| formula | symmetry | functional | average volume per atom [Å³ per atom] | measured |
|---|---|---|---|---|
| Y2MnSe4 | Fd-3m | DFT-PBEsol | 26.6 | - |
| TiBaO$_3$ | C2/m, no. 12 | DFT-r2SCAN | 16.4 | TiBaO3 (R3m): volume 12.85 Å³/atom (diffraction) |
| RuMn$_4$Nb$_5$ | P4/mmm, no. 123 | DFT-PBEsol | 14.2 | - |
| RuI$_3$ | P$\bar{3}$1m, no. 162 | r2SCAN+D3(BJ) | 32.8 | - |